PET-MAD-S 1.6 (machine-learned potential) gives Al<sub>2</sub>ScIn<sub>3</sub>N<sub>6</sub> in C2, monoclinic (remark: without LO-TO splitting) an ω<sub>max</sub>(Γ) of 693 cm-1. DFT-PBEsol predicts that ZrWTe<sub>8</sub> in P422, tetragonal has a unit-cell parameter a of 6.462 Å, a lattice constant c of 6.862 Å, a crystallographic density D<sub>x</sub> of 7.510 g/cm^3, a mean nearest-neighbour (NN) spacing of 2.834 Å, a minimum first-shell distance around W of 2.823 Å and a largest W–ligand distance in the first coordination shell of 2.823 Å. DFT-PBEsol predicts that ordered LiTa<sub>0.5</sub>Nb<sub>0.5</sub>O<sub>3</sub> in Amm2, orthorhombic ((100)-plane biaxial strain: +3%) (remark: doubtful) has a harmonic mean of the directional hole effective masses of 3.776 mₑ. DFT-PBEsol predicts that 2H-CuAlO2 in P63/mmc (-4.5% uniaxial strain along [0001]) has a theoretical bandgap energy of 2.37 eV. DFT-r2SCAN gives NaBi in P4/mmm, tetragonal (at p = 1.5 GPa) an average volume per atom of 27.1 A^3/atom. rev-vdW-DF2 predicts that hexagonal Ge2Sb2Te5 in P-3m1 (+1% uniaxial strain along [1-100]) has an average Poisson strain of -0.292 %. HSEsol gives Rb2Pd3S4 in Fmmm a theoretical E<sub>g</sub>^dir of 2.301 eV. DFT-PBE gives simple cubic Bi in Pm-3m a D(E) averaged from about 0.2 eV below to about 0.2 eV above E<sub>F</sub> of 0.591 states/eV per atom. rigid-ion Morse (force field) predicts that ordered Mg<sub>0.5</sub>Zn<sub>0.5</sub>Al<sub>2</sub>O<sub>4</sub> in F-43m, cubic (-1% [001] uniaxial strain) has an average volume per atom of 9.3 A^3/atom. AM05 gives SrZnH<sub>4</sub> in P4/mmm, tetragonal a D(E) averaged from about 0.2 eV below to about 0.2 eV above E<sub>F</sub> of 0.118 states/eV per atom. DFT-PBEsol predicts that ZrRuPtSi<sub>2</sub> in I-4m2, tetragonal has an average volume per atom of 15.3 A^3/atom. HSE06@PBE gives ordered Mg<sub>0.375</sub>Zn<sub>0.625</sub>O in P3m1, trigonal (+2% [1-100] uniaxial strain) a theoretical E<sub>g</sub>^dir of 2.874 eV. MACE-MPA-0 (machine-learned potential) gives CuZnSn<sub>2</sub>O<sub>6</sub> in R3, rhombohedral (remark: without LO-TO splitting) an ω<sub>max</sub>(Γ) of 627 cm-1. DFT-PBE predicts that zinc-blende ZnS in F-43m, cubic has an average volume per atom of 20.1 A^3/atom. Experimentally, it has a volume of 20.51 Å³/atom (diffraction). PBE+SOC predicts that Ca3Hg3As2P in P-6 has a D(E) averaged from about 0.2 eV below to about 0.2 eV above E<sub>F</sub> of 0.391 states/eV per atom. MACE-MPA-0 (machine-learned potential) gives VNiSi<sub>4</sub> in R-3m, rhombohedral (remark: without LO-TO splitting) an ω<sub>max</sub>(Γ) of 315 cm-1. DFT-PBE predicts that W<sub>3</sub>Re in R-3m, rhombohedral has a D(E) averaged from about 0.2 eV below to about 0.2 eV above E<sub>F</sub> of 0.704 states/eV per atom and an average Fermi velocity of 6.555 10⁵ m/s. DFT-PBE gives Cs2NaSbCl6 double perovskite an average volume per atom of 32.8 A^3/atom. RPBE predicts that ZrW2Mo in P2/m (+3% shear strain between [001] and [010]) has a D(E) averaged from about 0.2 eV below to about 0.2 eV above E<sub>F</sub> of 0.820 states/eV per atom, an average Fermi velocity of 4.733 10⁵ m/s, an E<sub>strain</sub> of 3.678 meV per atom and a shear stress of 2.180 GPa. DFT-PBEsol gives NaLi<sub>2</sub>Bi<sub>3</sub>S<sub>6</sub> in C2/m, monoclinic ((010)-plane biaxial strain: +3%) an average volume per atom of 22.7 A^3/atom. MACE-MPA-0 (machine-learned potential) predicts that Pb<sub>2</sub>SnTiO<sub>6</sub> in P4/mmm, tetragonal has a G<sub>VRH</sub> of 80.81 GPa, a modulus of elasticity (Hill average) of 207.7 GPa, a C<sub>11</sub> of 274.2 GPa, a C<sub>12</sub> of 109.2 GPa, a C<sub>13</sub> of 106.2 GPa and a C<sub>33</sub> of 259.2 GPa. DFT (LDA) predicts that gallium(III) phosphide (GaP) in R-3m, rhombohedral has an average volume per atom of 19.7 A^3/atom. In experiments on GaP (F-43m), the volume is 20.24 Å³/atom (diffraction). rev-vdW-DF2 predicts that HfSi<sub>7</sub>C<sub>4</sub>Ge<sub>4</sub> in P3m1, trigonal has a crystallographic density D<sub>x</sub> of 4.891 g/cm^3, a mean nearest-neighbour (NN) spacing of 2.140 Å, a unit-cell parameter a of 3.048 Å, a lattice constant c of 30.11 Å and a mean distance between the hafnium site and the 10 closest atoms of 2.952 Å. DFT-PBEsol gives LaLuTi<sub>2</sub>O<sub>6</sub> in I-42m, tetragonal a D(E) averaged from about 0.2 eV below to about 0.2 eV above E<sub>F</sub> of 0.568 states/eV per atom.